Crystal	Symmetry	Case	measured	Method	Remark	Result
(001) NiSbS surface	P2_13	11.7 Å thick layer	-	PBEsol	-	mean density of states in a window of roughly ±0.2 eV centred on EF 0.431 states/eV per atom
1T-TiSe2	-	2D sheet, 2-layer-thick film	-	LDA	-	mean density of states in a window of roughly ±0.2 eV centred on EF 0.281 states/eV per atom
(111) α-Al surface	-	7.0 Å thick layer	-	LDA	doubtful	mean density of states in a window of roughly ±0.2 eV centred on EF 0.337 states/eV per atom
(110) TiVFe2 surface	P4/mmm	6.1 Å thick layer	-	PBEsol	-	mean density of states in a window of roughly ±0.2 eV centred on EF 0.964 states/eV per atom; spin polarization P close to the Fermi level -8.28 %; maximum local spin moment 0.209 μ_B
FeCo	-	thin (110)-oriented layer, thickness of about 8 Å, with substitution of the outermost Co by Ni	-	PBE	-	mean density of states in a window of roughly ±0.2 eV centred on EF 0.902 states/eV per atom; spin polarization P close to the Fermi level -69.38 %; maximum local spin moment 2.954 μ_B
VS2	R-3m	-	-	LDA	-	mean density of states in a window of roughly ±0.2 eV centred on EF 0.703 states/eV per atom; Fermi velocity averaged over the Fermi surface 3.270 10⁵ m/s
MgLu	-	thin (11-20)-oriented layer, thickness of about 10 Å, with substitution of the outermost Lu by Sc	-	PW91	-	mean density of states in a window of roughly ±0.2 eV centred on EF 1.577 states/eV per atom
(010) HfZrN surface	Cmmm	3.8 Å thick layer	-	PBE	-	mean density of states in a window of roughly ±0.2 eV centred on EF 0.906 states/eV per atom
NdMn2Si2	I4/mmm	-	ordered moment 2.83 μB (for Nd, 1.6 K, neutron diffraction)	PBEsol	-	mean density of states in a window of roughly ±0.2 eV centred on EF 1.547 states/eV per atom; spin polarization P close to the Fermi level 57.15 %; maximum local spin moment 2.855 μ_B
(001) rock-salt YBi surface	-	15.8 Å thick layer	-	r²SCAN+rVV10	-	mean density of states in a window of roughly ±0.2 eV centred on EF 0.088 states/eV per atom
epsilon-Cu3Sn	Pmmn	-	-	PBE+D3	-	mean density of states in a window of roughly ±0.2 eV centred on EF 0.260 states/eV per atom
Li	-	thin (11-20)-oriented layer, thickness of about 8 Å, with substitution of the outermost Li by Sc	-	LDA	-	mean density of states in a window of roughly ±0.2 eV centred on EF 2.122 states/eV per atom
Co2NiSi6	P-3m1	(10-10) surface, 6.5 Å film	-	LDA	-	mean density of states in a window of roughly ±0.2 eV centred on EF 0.495 states/eV per atom
(111) MoCo3 surface	Pm-3m	6.1 Å thick layer	-	r2SCAN	doubtful	mean density of states in a window of roughly ±0.2 eV centred on EF 1.051 states/eV per atom; spin polarization P close to the Fermi level -47.82 %; maximum local spin moment 1.113 μ_B
(001) TaGeSi surface	C2	20.0 Å thick layer	-	PBE	-	mean density of states in a window of roughly ±0.2 eV centred on EF 0.479 states/eV per atom
(11-20) Cu4Al3 surface	R-3m	6.7 Å thick layer	-	RPBE	-	mean density of states in a window of roughly ±0.2 eV centred on EF 0.330 states/eV per atom